DFT results

formula & symmetry & case & method & computed band gap [eV] & measured \\
\hline
Zn2SnO4 & Imma & - & HSE06 & 1.80 & - \\
orthorhombic PdCuS$_2$ & Pmna, #53 & - & WC & 0.00 & - \\
pyrite-type platinum diantimonide & Pa$\bar{3}$, #205 & - & r2SCAN & 0.00 & band gap 0.07 eV (295 K) \\
rhombohedral TaWVC$_3$ & R3, #146 & - & HSE12s & 0.00 & - \\
orthorhombic SrPdPt$_2$O$_6$ & Cmmm, #65 & - & LDA (VWN) & 0.00 & - \\
Cu4Si & Cmmm & - & r2SCAN+SOC & 0.00 & - \\
CsF2 & I4/mmm & - & HISS & 0.00 & - \\
cubic V$_2$MoCr & F$\bar{4}$3m, #216 & +3% biaxial strain in the (001) plane, other dimensions held & HSE12s & 0.00 & - \\
orthorhombic ordered Cd$_{0.75}$Hg$_{0.25}$S$_{0.75}$Te$_{0.25}$ & Pmm2, #25 & - & MN15-L & 0.46 & - \\
orthorhombic Pd$_2$B & Pnnm, #58 & -2.4% biaxial strain in the (100) plane & PBEsol & 0.00 & - \\
Zn4Se3Te & Pmm2 & - & PBE0-1/3 & 3.25 & - \\
tetragonal Ru$_4$NiPd$_3$Si$_4$ & I$\bar{4}$2m, #121 & - & HSE06 & 0.00 & - \\